Calculated properties

| Compound | Symmetry | System | Functional | Remark | Calculated VBM–CBM gap [eV] | experiment |
|---|---|---|---|---|---|---|
| Zr₂Ti₂VN₅ (zirconium titanium vanadium nitride) | #166 | - | LDA | - | 0.00 | - |
| As2Se3 | - | sheet, +0.8% biaxial strain in its plane | r²SCAN | doubtful: it relaxed to a cell whose proportions differ from the given one's by over 8% | 2.17 | - |
| ScInGa₂O₆ (scandium indium gallium oxide) | #156 | at p = 6 GPa | HSEsol | - | 3.80 | - |
| InGaN₂ (indium gallium nitride) | #115 | - | B3LYP | - | 1.65 | In0.5Ga0.5N (alloy, wurtzite, P63mc): band gap = 1.75 eV (film, 295 K, optical absorption) |
| Ga₃PAsSb | #156 | - | revTPSS | - | 0.00 | - |
| Zr3GeO8 | I-42m | +1.6% biaxial strain in the (001) plane | HSE06@PBE | - | 5.88 | - |
| Sr₂MgWO₆ (strontium magnesium tungsten oxide) | #87 | - | PBE0 | - | 5.00 | optical gap = 3.6 eV (at room temperature, from the onset of optical absorption) |
| Pb₃GeSn₂ | #44 | +4.5% (010) biaxial strain | PBE | - | 0.00 | - |
| Sc₂GaAlO₆ (scandium gallium aluminum oxide) | #187 | -1.2% (0001) biaxial strain | HSE06 | - | 5.07 | - |
| La2O3 | Pbcn | - | HSE06@PBE | - | 5.74 | La2O3 (P-3m1): band gap = 5.5 eV (optical edge) |
| intermetallic Ir₄Cd | #166 | -0.75% (0001) biaxial strain | LAK | - | 0.00 | - |
| ScCu₂InO₄ (scandium copper indium oxide) | #10 | biaxially strained by +1% in the (001) plane, cell otherwise fixed | mBJ | - | 1.39 | - |
| defect chalcopyrite HgGa₂S₄ | - | - | PBEsol | - | 1.62 | band gap = 2.79 eV |
| Al2PSb | R3m | -0.8% biaxial strain in the (0001) plane | r²SCAN | - | 0.71 | - |
| Sb₄Se₂STe₃ | #8 | +4.5% (010) biaxial strain | PBEsol | - | 0.00 | - |
| sellaite (MgF₂) | - | - | GW (G0W0@PBE) | - | 11.40 | band gap = 12.4 eV (reflectance) |
| CaPbTi2O6 | P4/mmm | at 4 GPa | PBE | - | 1.53 | - |
| intermetallic PtNi | #166 | - | r²SCAN | - | 0.00 | Pt0.5Ni0.5 (alloy, disordered fcc, Fm-3m): band gap = 0 eV (a metal, no gap) |
| Ge₈SSe₇ | #6 | +1.2% (001) biaxial strain | HSE06@PBE | - | 1.53 | - |
| Ge₂Ga₂O₅ | #164 | - | LDA | - | 0.68 | - |
| SnGe3 | P63mc | - | PBE0 | - | 0.00 | - |
| WMoSe₂Te₂ | #156 | -1% (0001) biaxial strain | LDA | doubtful: the k-points may have missed a band edge, or a crossing of bands | 0.62 | - |
| Li₂NiCo₃O₈ (lithium nickel cobalt oxide) | #160 | at p = 1.5 GPa | PBE | - | 0.00 | - |
| ScIn₃O₆ (scandium indium oxide) | #146 | - | r²SCANh | - | 3.76 | - |
| SeS2 | C2 | C2 order with 67% unlike pairs | HSEsol | - | 2.11 | - |
| ZrNBr | - | 2D sheet | HSE06 | - | 2.66 | - |
| BaCuSF | #129 | - | PBE0 | - | 3.42 | band gap = 3.2 eV (optical measurement) |
| Cu₃TaSe₃S | #160 | - | HSE06 | - | 2.63 | - |
| CdZnSe₂ (cadmium zinc selenide) | #160 | biaxially strained by +4.5% in the (0001) plane, cell otherwise fixed | PBEsol | - | 0.51 | unstrained CdZnSe2 (alloy, F-43m): band gap = 2.1 eV (experimental value quoted from Adachi's 2009 compilation) |
| Y3Si6N11 | P4bm | - | PBEsol | - | 3.02 | - |
| Ga₄TeSeS₂ | - | 2D sheet | HSE06@PBE | - | 2.30 | - |
| CdZnO₂ (cadmium zinc oxide) | #156 | biaxially strained by +2.4% in the (0001) plane, cell otherwise fixed | PBEsol | - | 0.00 | - |